According to LDA+SOC, a 2D sheet of WMoO$_6$ (+1.6% in-plane biaxial strain) has a hole eff. mass (directional harmonic avg.) of 1.236 m₀.
At the r2SCAN level, Nb4Fe2NiPtSn4 (I-4) shows a volume per atom of 18.3 A^3/atom.
At the rVV10 level, 1T-TaS$_2$ shows a ΔE$_f$ of -1.14 eV atom⁻¹. Experiment gives TaS2 (P63/mmc) a formation enthalpy of -354 kJ/mol (powder, Kubaschewski's thermochemical tables).
At the r2SCAN level, Zn$_7$CuO$_8$ (P4/mmm) shows a N(E) within ~0.4 eV of E$_F$ of 0.071 states/eV per atom, a spin polarisation near the Fermi level of -80.57 %, a G$_{Hill}$ of 70.04 GPa, a Hill Young's modulus E$_H$ of 187.6 GPa, a stiffness matrix element C11 of 251.9 GPa and a stiffness matrix element C12 of 159.6 GPa.
According to r2SCAN, FeCo$_2$Ir$_2$ZnGa$_2$ (P4mm) has a unit-cell edge length a of 4.164 Å, a c-axis length of 5.819 Å, a density ρ of 12.56 g/cm³ and an average nearest-neighbour interatomic distance of 2.496 Å.
According to PET-MAD-S 1.6 (machine-learned potential), BaCaF$_2$ (R$\bar{3}$m) (remark: without LO-TO splitting) has an ω$_{max}$(Γ) of 307 cm-1.
At the PBEsol level, calcium titanate-type MgAl$_2$O$_4$ (+3.6% equibiaxial strain in (001)) shows a volume per atom of 9.1 A^3/atom. Measurements on unstrained MgAl2O4 (Fd-3m) find a volume of 9.42 Å³/atom (diffraction).
At the AM05 level, MnPd2Sn (Fm-3m) (remark: doubtful: it includes the strain energy of another functional's geometry) shows a ΔE$_f$ of -0.35 eV atom⁻¹.
At the PBEsol level, Mg$_4$SSe$_2$Te (Aem2) shows a computed band gap of 1.76 eV.
According to r2SCAN, Pt$_2$CuAl (P2/m) (+1% uniaxial strain parallel to [001]) has a volume per atom of 14.2 A^3/atom.
According to r2SCAN, NaAgTlPO$_4$ (I$\bar{4}$) (fixed KNaTlPO$_4$ cell) has a computed band gap of 2.77 eV.
At the PBEsol level, Cd$_2$GaBiO$_6$ (R3) shows a lowest zone-center optical phonon frequency (negative if imaginary) of 93.46 cm-1.
According to MACE-MPA-0 (machine-learned potential), Sc$_4$Ni$_6$SiGe (P$\bar{3}$m1) (-0.8% uniaxial strain parallel to [11$\bar{2}$0]) has a volume per atom of 14.0 A^3/atom.
According to r²SCAN+rVV10, CO$_2$-III (remark: doubtful: it includes the strain energy of another functional's geometry) has an energy relative to the Pa$\bar{3}$ phase of 8.22 meV per atom.
According to SevenNet-l3i5 (machine-learned potential), SrAl$_2$PbO$_6$ (R32) (remark: without LO-TO splitting) has an ω$_{max}$(Γ) of 730 cm-1.
At the HSE06+D3 level, As$_4$Te$_5$ (P2$_1$/m) shows a computed E$_g$ (direct) of 1.559 eV.
According to MS1, CaMn$_3$SiGe$_3$O$_{12}$ (R$\bar{3}$) (remark: not the ground state) has a largest atomic spin magnetic moment of 4.575 Bohr magnetons.
At the LDA level, Sr$_2$Au$_6$Sn (C2/m) shows a N(E) within ~0.2 eV of E$_F$ of 0.291 states/eV per atom.
At the r2SCAN level, Ca$_3$Bi$_2$ (R$\bar{3}$c) (fixed Sr$_3$Bi$_2$ cell) shows an electron effective mass m* of 0.13 m₀.
According to HSE06, MgCd3Zn2S6 (P3m1) (-3% biaxial strain in the (11-20) plane, other dimensions held) has an electron effective mass m* of 0.22 m₀.
At the v2-sregTM level, PuPt2 (Fd-3m) shows a N(E) within ~0.2 eV of E$_F$ of 1.649 states/eV per atom, a spin polarisation near the Fermi level of 74.25 % and a largest atomic spin magnetic moment of 5.169 Bohr magnetons.
According to PET-OMat-S (machine-learned potential), Co$_2$Ag$_2$Ni (I4mm) has a bulk elastic modulus of 131 GPa.
At the PBEsol level, InScPt2Ga2 (P-3m1) shows a ΔE$_f$ of -0.75 eV atom⁻¹.
At the HSE06+D3 level, InGaS$_3$ (R3m) shows a unit-cell edge length a of 3.652 Å, a c-axis length of 26.86 Å, a density ρ of 4.506 g/cm³ and an average nearest-neighbour interatomic distance of 2.471 Å.
According to HSE06, Rh$_2$Ir$_4$In$_7$Sn (Pm) has a ΔE$_f$ of -0.18 eV atom⁻¹.
At the SG4 level, LiAg2TaSe4 (I-4) (-1.5% uniaxial strain along [100]) (remark: doubtful) shows a hole eff. mass (directional harmonic avg.) of 0.803 m₀.
According to r2SCAN, PbRuO$_3$ (Pnma) has a total magnetic moment per atom of 0.39 Bohr magnetons per atom.
At the HSE06 level, KAlTe$_2$ (Immm) shows a computed band gap of 2.07 eV.
At the SevenNet-0+D3(BJ) (machine-learned potential) level, C$_6$H$_6$N$_4$O$_2$ (P$\bar{1}$) (+1% equibiaxial strain in (100)) shows a strain energy of 0.142 meV per atom and a direction-averaged in-plane stress σ$_{ip}$ (positive for tension) of 0.290 GPa.
According to MACE-MPA-0 (machine-learned potential), Nb$_6$MoRh (Pmmm) has a lowest zone-center optical phonon frequency (negative if imaginary) of 112.3 cm-1.
According to SCAN, SrCaO$_2$ (P$\bar{3}$m1) (P$\bar{3}$m1 ordered phase, 25% dissimilar pairs) has a computed band gap of 3.51 eV.
At the EAM (force field) level, Ta$_5$Ti$_3$ (Im$\bar{3}$m) shows a volume per atom of 17.9 A^3/atom.